DFT results

PET-OMAD-S (machine-learned potential) gives Nb2InC MAX phase (P63/mmc) a cell volume per atom of 16 Å3/atom. When unstrained K2As2SnS6 (P-3) is measured, a = 6.717, c = 7.204 Å (293 K, diffraction). When unstrained K2As2SnS6 (phase not stated) is measured, the density is 3.18 g/cm³ (calculated from X-ray cell). GGA-PBEsol gives K2As2SnS6 (P-3) (+0.75% uniaxial deformation along [11-20]) a lattice constant a of 6.656 Å, a c of 7.209 Å, a ρ of 3.219 g/cm³, a mean distance to the closest neighbouring atom of 2.466 Å, a shortest bond length from S to its first coordination sphere of 2.277 Å and a maximum distance from S to its first-shell neighbors of 2.571 Å. GGA-PBE gives TmNi3Ga2 (P6/mmm) (remark: 4f levels left out) a calculated E_CBM − E_VBM over the mesh k-points only (may exceed the true Eg, taken as 0 if below 0.1 eV) of 0.00 eV. r²SCANh predicts that ZrTeO4 (Cmmm) has a calculated band gap of 2.0 eV.